First-principles data

HSE06 predicts that AgBSi4N4 (P-43m) has a volume of 29 Å³/atom. PBEsol gives Al2Ga3InN6 (C222, no. 21) a mean electron effective mass of 0.19 m_e. PBEsol predicts that ZrNb2Mn (P4/mmm) (+1.5% uniaxial strain along [110]) has a calculated band gap of 0.0 eV. r²SCAN gives Hf2Pt3 (Cmcm) a density of 17.86 g/cm³, a mean distance to the nearest neighbour of 2.750 Å, a lattice constant a of 14.67 Å, a lattice constant b of 4.903 Å, a lattice constant c of 4.871 Å and a mean distance from the Hf site to its 12 nearest neighbours of 2.965 Å. Measurements on it find a = 14.653, b = 4.874, c = 4.867 Å (295 K, neutron powder diffraction, on the paper's own axes). HSE06+BSE gives Al2SiO5 (Pnnm, no. 58) a refractive index at 589 nm with excitons of 1.678. In the lab, it shows a refractive index of 1.63 (andalusite, mean of principal indices). DSH gives AlLuZnTe4 (I-4, no. 82) a calculated smallest direct gap of 2.887 eV. r²SCAN predicts that PbSrGeSe4 (Ama2, no. 40) has a volume of 29 Å³/atom. PBEsol predicts that Al3N2P (Cmc2_1, no. 36) (remark: doubtful) has a hole mass (harmonic mean over directions) of 0.952 m_e. LDA+U gives SnNd2LaO (P4/mmm, no. 123) (biaxial ε∥ = +1%, (001) plane) a net magnetic moment of 1.4 μB/atom. HSE06 predicts that PtFe2 (P-3m1, no. 164) (under an applied pressure of 5 GPa) has a net magnetic moment of 2.3 μB/atom. HSE06 predicts that CaIrPd (Imma) has a volume of 18 Å³/atom. MACE-MPA-0 (machine-learned potential) gives Hf2Nb2WC5 (R3m) (at 3 GPa) a volume of 11 Å³/atom.